First-principles data

* trigonal Ga3InS4 in P3m1: PBE+D3(BJ) electron band mass 0.18 m₀
* trigonal SnTiS4 in P3m1, -2% biaxial strain parallel to (0001): GW (G0W0 from PBE) calculated band gap 1.05 eV
* orthorhombic Zr2CaBaO6 in Imm2: PBE length of lattice vector a 5.908 angstrom, b-axis lattice constant 8.227 angstrom, unit-cell parameter c 5.855 angstrom, theoretical density 5.320 g cm⁻³, average nearest-neighbor distance ⟨d_NN⟩ 2.188 angstrom, d_min(Zr–any atom) 2.092 angstrom
* Lu2CoTiO6 in Fm-3m: PBEsol volume per atom 10.5 Å³/atom
* tetragonal Al7Cu3Ni2Ru2 in P4mm: r2SCAN electronic DOS in a window of about ±0.4 eV centered on the Fermi energy 0.278 states/eV per atom
* rhombohedral Al2NiAg in R3m: EAM (force field) (remark: doubtful: it relaxed to a cell whose proportions differ from the given one's by over 8%; without LO-TO splitting) highest-frequency Γ mode without LO–TO splitting 287 cm^-1
* monoclinic GaCdS2Cl in P2/m: revPBE (remark: doubtful: it includes the strain energy of another functional's geometry) ΔE_f -0.49 eV/atom
* rhombohedral indium(II) telluride in R3m: PBE+D3(BJ) compression modulus 24 GPa; vs measured: InTe (I4/mcm): bulk modulus 28.7 GPa (high-pressure diffraction)
* body-centered cubic elemental sodium: PBE theoretical density 1.030 g cm⁻³, average nearest-neighbor distance ⟨d_NN⟩ 3.638 angstrom, length of lattice vector a 4.201 angstrom, average Na-site bond length (8 nearest neighbors) 3.638 angstrom; vs measured: density 0.971 g/cm³ (cubic, 298 K), a = 4.291 Å (cI2)
* Ni2Cu3 in C2/m, -2% uniaxial strain along [100]: r2SCAN d_max from Ni to its first coordination shell 2.525 angstrom, strain averaged over the two transverse directions 0.567 %
* Ge3Si5 in Pmm2: PBEsol volume per atom 21.0 Å³/atom
* triclinic FeMn2P12 in P-1: PBE calculated band gap on the k-point mesh, which may exceed the true gap (0 if below 0.1 eV) 0.21 eV
* rutile-type iridium(IV) oxide, -1% [001] uniaxial strain: r2SCAN length of lattice vector a 4.503 angstrom, unit-cell parameter c 3.130 angstrom, theoretical density 11.73 g cm⁻³, average nearest-neighbor distance ⟨d_NN⟩ 1.958 angstrom, smallest first-neighbour distance of iridium 1.958 angstrom, d_max from Ir to its first coordination shell 1.988 angstrom; vs measured: unstrained IrO2 (C4 (rutile) type, P42/mnm): a = 4.5, c = 3.15 Å; unstrained IrO2 (P42/mnm): density 11.655 g/cm³
* trigonal Cu2Au in P-3m1, -2% [0001] uniaxial strain: LDA (remark: doubtful) E(ε) − E(0) 3.560 meV/atom
* tetragonal KCsH2F4 in I422, +2.4% biaxial strain parallel to (001): HSE06@PBE calculated lowest direct bandgap 8.651 eV
* tetragonal Nb2CaPbO6 in P4/mmm: PBEsol ΔE_f -2.44 eV/atom
* tetragonal PbFe2BaO6 in P4/mmm, -0.8% biaxial strain parallel to (001): RPBE net magnetization 0.72 μB per atom
* tetragonal MoWGeSi3 in P4mm, -1% biaxial strain parallel to (001): r2SCAN electronic DOS in a window of about ±0.2 eV centered on the Fermi energy 0.091 states/eV per atom, E(ε) − E(0) 4.393 meV/atom, average in-plane stress (tensile positive) -5.117 GPa
* orthorhombic Ga8PAs6Sb in Pmm2, +2% biaxial strain parallel to (001): PBEsol E(ε) − E(0) 5.926 meV/atom, average in-plane stress (tensile positive) 2.091 GPa
* orthorhombic CdYRbN2 in Ima2: PBEsol ΔE_f -0.29 eV/atom
* CdZnAsCl in R3m: PBE+D3(BJ) theoretical density 4.447 g cm⁻³, average nearest-neighbor distance ⟨d_NN⟩ 2.485 angstrom, length of lattice vector a 4.383 angstrom, unit-cell parameter c 19.41 angstrom, average Cl-site bond length (3 nearest neighbors) 2.689 angstrom
* trigonal Al2GaAs3 in P3m1: LDA volume per atom 22.3 Å³/atom
* orthorhombic Pd3V in Fmmm: r2SCAN electronic DOS in a window of about ±0.4 eV centered on the Fermi energy 0.853 states/eV per atom, maximum spin magnetic moment on a single atom 1.637 μB
* orthorhombic Al3PAs2 in Imm2, -1% [010] uniaxial strain: HSE06@PBE calculated band gap 2.05 eV
* Ge2VSbTe5 in P3m1: rev-vdW-DF2 volume per atom 27.8 Å³/atom
* Ge2PBr, sheet, -1.2% uniaxial strain along a shortest lattice vector: LDA calculated lowest direct bandgap 1.333 eV
* ScVInC in P-6m2: PET-OMat-S (machine-learned potential) (remark: without LO-TO splitting) highest-frequency Γ mode without LO–TO splitting 559 cm^-1
* orthorhombic Sn2PO4Cl in Ama2, -0.8% biaxial strain parallel to (001): PBEsol volume per atom 17.1 Å³/atom; vs measured: unstrained Sn2PO4Cl (Ama2): volume 17.37 Å³/atom (diffraction)
* 2H-carborundum in P63mc, -0.75% biaxial strain parallel to (0001): LAK calculated band gap 3.09 eV; vs measured: unstrained SiC (2H, P63mc): band gap 3.2 eV
* rhombohedral Ti5C2N3 in R-3m: PBE electronic DOS in a window of about ±0.2 eV centered on the Fermi energy 0.319 states/eV per atom
* ε-iron monosilicide in P213, +0.8% [111] uniaxial strain: GW (G0W0 from PBEsol) (remark: doubtful: the gap is so narrow that the bands may be crossed or inverted) calculated lowest direct bandgap 0.140 eV; vs measured: unstrained FeSi (P213): smallest direct gap 0.08 eV (single crystal, 4.2 K, infrared reflectivity and THz spectroscopy)
* fluorite-type nickel disilicide, at 6 GPa: RPBE calculated band gap 0.00 eV